Computed values

At the rev-vdW-DF2 level, a (11-20) film of HfTe (about 7 Å thick, with S for the outermost Te) shows a density of states N(E) averaged over approximately EF ± 0.2 eV of 0.501 states/eV per atom.
At the DFT-r2SCAN level, a (100)-oriented monoclinic RuPS surface (P2_1/c, monoclinic) (10.7 Å slab) shows an EA of 4.80 eV.
According to LMBJ, a neutral Y vacancy in scheelite-type YVO4 (I41/a) (24-atom cell) (remark: doubtful) has a calculated widest DOS gap near the Fermi level EF of 1.196 eV. In experiments on YVO4 (I41/amd), the optical gap is 3.78 eV (at an unstated temperature, by optical absorption, on a single crystal).
According to DFT-HSE06, a (010)-oriented monoclinic Zr2Ti3RuN6 surface (C2/m, monoclinic) (4.6 Å slab) has a density of states N(E) averaged over approximately EF ± 0.2 eV of 0.484 states/eV per atom.
According to DFT-PBEsol, the neutral Si_Fe defect (14-fold site) in orthorhombic Fe5Al2Si (Fmmm, orthorhombic) (relative to the pure elements, supercell of 32 atoms) has a defect formation enthalpy ΔHf of 1.34 eV.
According to DFT-HSE06, cubic Rb2CdNiF6 (Fm-3m, cubic) (remark: not the ground state) has a unit-cell edge length a of 8.525 Å, a crystallographic density Dx of 4.890 g/cm3, a mean distance to the closest neighbouring atom of 2.247 Å and a mean bond length at the Rb site for 12-fold coordination of 3.016 Å.
At the SevenNet-l3i5 (machine-learned potential) level, a (010)-oriented orthorhombic Co5CuAl6 surface (Cmmm, orthorhombic) (6.1 Å slab) shows a surface energy γ of 1.74 J m⁻².
At the DFT-PBEsol level, a (10-11)-oriented rhombohedral V2S3 surface (R-3c, rhombohedral) (9.3 Å slab) shows a density of states N(E) averaged over approximately EF ± 0.2 eV of 0.807 states/eV per atom.
According to r2SCAN+D3(BJ), the neutral V_Ga defect (site 1 of 5) in monoclinic Ga5AlN6 (Pm, monoclinic) (relative to the pure elements, supercell of 24 atoms) (remark: doubtful: it includes the strain energy of another functional's geometry) has a defect formation enthalpy ΔHf of 7.38 eV.
According to DFT-r2SCAN, In substituting for Pd in Ti3PdAl2 (Cmmm) (1 in 6) has a unit-cell edge length a of 3.873 Å, a b of 11.86 Å, a c-axis lattice parameter of 4.160 Å, an average distance from the impurity site to the 12 nearest atoms of 2.870 Å and a volumetric strain based on volume per atom of 1.411 %.
At the DFT-PBEsol level, monoclinic ordered Mg0.5Cd0.5Se (Cm, monoclinic) shows a bulk modulus B0 of 50 GPa.
According to DFT-r2SCAN, the neutral Zr_Ge defect in triclinic Zr3Ge (P1, triclinic) (zirconium-rich, 32 atoms/cell) has a defect formation enthalpy ΔHf of 0.95 eV.
According to DFT-r2SCAN, a (11-20)-oriented rhombohedral CuHfNS surface (R-3m, rhombohedral) (7.2 Å slab) has a mean distance to the closest neighbouring atom of 2.122 Å, a slab thickness d between the centres of the outermost atoms of 6.991 Å and a min. internuclear distance of 2.016 Å.
At the WC level, a (110)-oriented tetragonal CaBi surface (P4/mmm, tetragonal) (10.5 Å slab) (remark: doubtful: it includes the strain energy of another functional's geometry) shows a surface energy γ of 0.48 J m⁻².
According to DFT-r2SCAN, the Ge_Al defect (3-fold site) in rhombohedral Ga2Al2N3P (R3m, rhombohedral) (substituted fraction x = 1/8) has a density of states N(E) averaged over approximately EF ± 0.4 eV of 0.121 states/eV per atom.
At the DFT-r2SCAN level, a (001)-oriented tetragonal BaPt4B4 surface (I4/m, tetragonal) (3.5 Å slab) shows a mean distance to the closest neighbouring atom of 2.048 Å, a slab thickness d between the centres of the outermost atoms of 2.753 Å and a min. internuclear distance of 1.870 Å.
At the DFT-PBEsol level, the Se_Cl defect in cubic CsVCl6 (F-43m, cubic) (substituted fraction x = 1/24) shows a calculated widest DOS gap near the Fermi level EF of 0.730 eV and a calculated energy gap between occupied and unoccupied states of 0.000 eV.
At the DFT-r2SCAN level, trigonal Ag8CuIn5 (P3m1, trigonal) shows an E_form of 0.08 eV atom⁻¹.
At the HSEsol level, the (100) surface of Cs2TeCl4Br2 (I4/mmm) (15.1 Å film) (remark: doubtful: it includes the strain energy of another functional's geometry) shows a surface energy γ of 0.08 J m⁻².
At the DFT-HSE06 level, a (001)-oriented orthorhombic CsBr3 surface (Pnma, orthorhombic) (14.3 Å slab) shows a mean distance to the closest neighbouring atom of 2.807 Å, a slab thickness d between the centres of the outermost atoms of 14.21 Å and a min. internuclear distance of 2.404 Å.
At the HLE17 level, trigonal BaScIrO6 (P312, trigonal) shows a density of states N(E) averaged over approximately EF ± 0.4 eV of 0.432 states/eV per atom, a spin polarisation of the electronic states near the Fermi level of 82.19 % and a largest local magnetic moment (spin contribution) of 1.011 μ_B.
At the DFT-r2SCAN level, a (100)-oriented tetragonal FePd2Ni5 surface (I4/mmm, tetragonal) (5.5 Å slab) shows a surface energy γ of 2.19 J m⁻².
At the vdW-DF2 level, BaSrZn2SiSn (P3m1) (remark: doubtful: it includes the strain energy of another functional's geometry) shows an E_form of -0.50 eV atom⁻¹.
At the EAM (force field) level, the (101) surface of Zr4CoPt (P4/mcc) (4.1 Å film) shows a surface energy γ of 1.78 J m⁻².
At the DFT-PBEsol level, ScIn3Si4O14 (R-3m) shows an E_form of -2.53 eV atom⁻¹.
At the PBEsol+DMFT level, tetragonal Ta2MnFe (P4/mmm, tetragonal) shows a maximum PM-phase persistent d-shell moment of 0.730 μ_B and a largest instantaneous d-shell magnetic moment of 1.815 μ_B.
According to DFT-r2SCAN, orthorhombic FeRu3Ga2 (Amm2, orthorhombic) has a density of states N(E) averaged over approximately EF ± 0.4 eV of 0.602 states/eV per atom, a spin polarisation of the electronic states near the Fermi level of 8.84 %, a largest local magnetic moment (spin contribution) of 3.027 μ_B and a mixing energy relative to Fe2Ga and Ru2Ga in the Cmcm structure of -47.71 meV/atom.
At the DFT-r2SCAN level, a (010)-oriented monoclinic AuNi3Sn3 surface (Cm, monoclinic) (10.0 Å slab) shows a mean distance to the closest neighbouring atom of 2.545 Å, a slab thickness d between the centres of the outermost atoms of 8.316 Å and a min. internuclear distance of 2.499 Å.
At the DFT-PBEsol level, Co4PdPt4Ni4 (I4/m) shows a crystallographic density Dx of 14.06 g/cm3, a mean distance to the closest neighbouring atom of 2.501 Å, a unit-cell edge length a of 9.381 Å, a c-axis lattice parameter of 3.642 Å, a mean bond length at the Pt site for 12-fold coordination of 2.617 Å and a mean bond length at the Pd site for 12-fold coordination of 2.672 Å.
According to DFT-HSE06, a (100)-oriented tetragonal BaCaSb surface (P4/nmm, tetragonal) (12.3 Å slab) (remark: doubtful: it includes the strain energy of another functional's geometry) has a surface energy γ of 0.37 J m⁻².
According to SCAN+rVV10, tetragonal ordered In0.5Ga0.5As (I-42d, tetragonal) has a calculated widest DOS gap near the Fermi level EF of 0.284 eV and a calculated energy gap between occupied and unoccupied states of 0.284 eV. As measured, In0.5Ga0.5As (alloy) has a band gap of 0.8 eV (polycrystal, 100 K, direct, n = 5e16 to 2.5e18 cm-3, photoconductivity).
According to HSEsol, trigonal TiSn2PtSe8 (P3m1, trigonal) has a calculated widest DOS gap near the Fermi level EF of 0.326 eV and a calculated energy gap between occupied and unoccupied states of 0.326 eV.